Within DFT-r2SCAN, Ti2NbMo2Sb4 (C2/m) is found to have a density of 7.80 g/cm3, an energy relative to competing phases of 63 meV atom⁻¹, a cohesive energy E_c of 4.43 eV/atom and a density of states at the Fermi level of 0.63 per eV per atom.
As measured, GeLi2MgO4 (Pmn21) has a band gap of 5.47 eV (orthorhombic Pmn2_1, powder, 300 K, diffuse reflectance spectroscopy). GeLi2MgO4 (Pmn21) was studied in DFT-HSE06, where its calculated smallest direct band-gap energy E_g,dir equals 5.85 eV.
CuTiF4 (P21/c) was studied in DFT-HSE06, where its calculated VBM–CBM gap equals 3.06 eV.
CsF3V (P63/mmc) was studied in r²SCAN+rVV10, where its highest magnetic moment on any atom equals 2.14 Bohr magnetons, its magnetization equals 0.00 T and its FM stabilisation energy against the most favourable competing order equals -185 meV per magnetic atom.
Within r²SCAN+U, NaCrTi2O6 (Cmmm) is found to have a calculated VBM–CBM gap of 1.17 eV.
As2CsTc2 (I4/mmm) was studied in DFT-r2SCAN (remark: the magnetic order is undecided), where its magnetic moment per atom equals 0.23 Bohr magnetons per atom.
Within DFT-r2SCAN, C2NbZr (I41/amd) is found to have a density of 7.15 g/cm3, an energy relative to competing phases of 19 meV atom⁻¹, a cohesive energy E_c of 7.66 eV/atom and a density of states at the Fermi level of 0.28 per eV per atom.
BaAg2In2 (I4/mmm) was studied in DFT-PBE, where its cell volume per atom equals 28.2 Å³/atom.
MnMo2O4 (I41/amd) was studied in r²SCAN+U, where its density equals 5.87 g/cm3.
Within r²SCAN+rVV10, Ba2ISb (Fm-3m) is found to have a cell volume per atom of 38.2 Å³/atom.
Within DFT-r2SCAN, Bi7Cs2Pd3 (P6mm) is found to have a calculated VBM–CBM gap of 0.00 eV.
Mn4S8Ta (Cm) was studied in DFT-r2SCAN, where its highest magnetic moment on any atom equals 4.06 Bohr magnetons, its magnetization equals 0.04 T and its FM stabilisation energy against the most favourable competing order equals -59 meV per magnetic atom.
Cl5VW (C2/m) was studied in r²SCAN+U+rVV10, where its formation energy per atom equals -1.29 eV/atom.
Within DFT-r2SCAN, FNSr2 (Fd-3m) is found to have an ε_∞ (r2SCAN) of 4.29.
Within DFT-r2SCAN, Cs2O11P4 (C2) is found to have a formation energy per atom of -2.32 eV/atom.
Within DFT-r2SCAN, BeCl4Tl (P-3) is found to have a formation energy per atom of -1.29 eV/atom.
AsKSn (P63mc) was studied in HSEsol, where its formation energy per atom equals -0.44 eV/atom.
Within r²SCAN+rVV10, HfO3Sn (R3m) is found to have a formation energy per atom of -2.75 eV/atom.
Pb5V2O10 (P1) was studied in DFT-PBE, where its formation energy per atom equals -1.68 eV/atom.
Within DFT-r2SCAN, O2S2Y2Zr (P63/mmc) is found to have a magnetic moment per atom of 0.00 Bohr magnetons per atom.
Pa2RuSi3 (P6/mmm) was studied in DFT-r2SCAN, where its magnetic moment per atom equals 0.00 Bohr magnetons per atom.
Within DFT-r2SCAN, LaAu2Cd (Fm-3m) is found to have a magnetic moment per atom of 0.00 Bohr magnetons per atom.
Within DFT-r2SCAN, Bi2Li3Mg (I-42d) is found to have a cell volume per atom of 25.2 Å³/atom.
Within DFT-r2SCAN, Cr2F6Li (C2/c) is found to have a density of 3.78 g/cm3 and a cohesive energy E_c of 4.53 eV/atom.
Within r²SCAN+U, Fe2GeO4F (C2/c) is found to have a cell volume per atom of 12.5 Å³/atom.
Within DFT-r2SCAN, IO5Rb3 (Cmcm) is found to have a cell volume per atom of 19.4 Å³/atom.
Within DFT-r2SCAN, Ba2LaNbO6 (Fm-3m) is found to have a density of 6.08 g/cm3 and a cohesive energy E_c of 6.42 eV/atom.
Within DFT-r2SCAN, AsPtU (F-43m) is found to have a cell volume per atom of 22.9 Å³/atom.
Within DFT-HSE06, CeLi2Se3 (Cmmm) is found to have a calculated smallest direct band-gap energy E_g,dir of 1.65 eV.
Be5Ni4Ti3 (C2/m) was studied in DFT-r2SCAN, where its formation energy per atom equals -0.37 eV/atom.
Experiment gives O2Si (P42/mnm) an optical gap of 8.75 eV (single crystal, 290 K, optical absorption threshold). Experiment gives O2Si (amorphous, fused silica) a density of 2.21 g/cm³ (298 K). Within r²SCAN0, O2Si (Fdd2) is found to have a calculated smallest direct band-gap energy E_g,dir of 8.89 eV and a density of 2.56 g/cm3.
Al2C2Ca (P-3m1) was studied in DFT-HSE06, where its cell volume per atom equals 12.9 Å³/atom.